Computed values

* KSr2LaTe4 (P21/m): r2SCAN+rVV10 net magnetization 0.00 μ_B/atom
* KNiFeF6 (R-3m): r2SCAN+U largest atomic magnetic moment 4.04 μB, magnetisation μ0M 0.00 T, energetic preference for ferromagnetism over the lowest-lying alternative ordering -106 meV per magnetic atom
* double perovskite Ca2NiOsO6: r2SCAN+U volumetric mass density 6.22 g/cm^3, decomposition energy (negative if stable) -30 meV atom⁻¹, density of states at the Fermi level 0.24 per eV per atom
* Sc3Hg4C (P21/m): DFT-r2SCAN largest atomic magnetic moment 0.06 μB, magnetisation μ0M 0.03 T, magnitude of the spin polarization at the Fermi level 3 %, energetic preference for ferromagnetism over the lowest-lying alternative ordering 2 meV per magnetic atom
* VO2(OH) (P212121): r2SCAN+rVV10 volumetric mass density 3.10 g/cm^3, decomposition energy (negative if stable) 4 meV atom⁻¹, cohesion energy 5.23 eV per atom
* potassium cyanide (P63mc): DFT-r2SCAN ΔHf -0.30 eV per atom; vs experiment: KCN (Fm-3m): formation enthalpy -113 kJ/mol, or -0.3904 eV/atom (298 K)
* Li2MnScO4 (P-1): DFT-r2SCAN calculated electronic band gap 1.02 eV
* HgAuSI (P21/m): r2SCAN+D4 ΔHf -0.21 eV per atom
* tetragonal Na3SbS4 (P-421c): r2SCAN+rVV10 volume per atom 22.7 Å^3/atom; vs experiment: volume 23.39 Å³/atom (diffraction)
* Cs2AgScI6 (Fm-3m): DFT-r2SCAN ΔHf -1.37 eV per atom
* potassium trichloride (C2/m): DFT-r2SCAN ΔHf -1.17 eV per atom
* Rb2BaPa2O7 (I4/mmm): DFT-HSE06 calculated smallest direct band-gap energy Eg,dir 4.98 eV
* PdAu (I41/amd): r2SCAN+rVV10 εd of occupied Au states -3.98 eV
* KSrCuMoO6 (F-43m): DFT-r2SCAN net magnetization 0.00 μ_B/atom
* InVWO7 (R3): DFT-r2SCAN calculated electronic band gap 4.03 eV
* LiNiGaF6 (P42nm): DFT-r2SCAN calculated smallest direct band-gap energy Eg,dir 3.41 eV